Calculated properties

MACE-MPA-0 (machine-learned potential) gives Cu₄LiNa₃O₄ (space group No. 44) a cell volume per atom of 15.0 A^3/atom. PBEsol gives Te substituting for As in Al₃P₂As (space group No. 156) (on 1 of 4 sublattice sites) (remark: doubtful: it includes the strain energy of another functional's geometry) an energy of substitution of 1.06 eV. When GeS (Pnma) is measured, a = 10.481, b = 3.646, c = 4.299 Å (diffraction, on the paper's own axes). r2SCAN+rVV10 predicts that orthorhombic germanium monosulfide has a lattice parameter a of 10.61 Å, a unit-cell edge length b of 3.602 Å and a cell length c of 4.437 Å. PBEsol gives an AlBN₂(010) slab (space group No. 8) (thickness t = 4.1 Å) an EA of 3.64 eV. PBE+D3(BJ) predicts that N substituting for P (next to 2 Al and 2 Ga) in AlGa₂InP₄ (space group No. 115) (on 1 of 16 sublattice sites) has a calculated maximum bandgap in the neighbourhood of the Fermi energy of 0.806 eV and a calculated energy gap between occupied and unoccupied states of 0.806 eV. When Ag2Se (P212121) is measured, the formation enthalpy is -42.8 kJ/mol (at 298 K, by solid-state galvanic cell measurements). LDA predicts that orthorhombic silver selenide (remark: doubtful: it includes the strain energy of another functional's geometry) has an E_f of -0.03 eV/atom. Stillinger-Weber (force field) predicts that a β-mercury sulfide(110) slab (space group No. 216) (thickness t = 14.6 Å) has a specific surface energy of 0.66 J/m². PET-OMat-S (machine-learned potential) predicts that the (11-20) surface of CoZn (space group P-6m2) (3.8 Å film) has a specific surface energy of 1.50 J/m². PBEsol predicts that Sn₂AuPd₂ (space group No. 156) has a cell volume per atom of 19.2 A^3/atom. HSE06 gives the (100) face of ZrTiO₄ (zirconium titanate) (space group No. 119) (thickness t = 5.9 Å) a VBM depth below vacuum of 7.69 eV. PBEsol predicts that a neutral Sn-on-Ge antisite (site 1 of 3) in Sn₂Ge₃Se₃Te₂ (space group No. 8) (30-atom simulation cell) has an average outward relaxation of the first-neighbor shell around the defect of 0.093 Å and a largest displacement of a host atom of 0.115 Å. In experiments on MgGeO3 (Pbca), the optical gap is 5.68 eV (polycrystal, 295 K, diffuse reflectance). PBE predicts that MgGeO₃ (magnesium metagermanate) (space group No. 8) has a calculated energy band gap of 0.24 eV.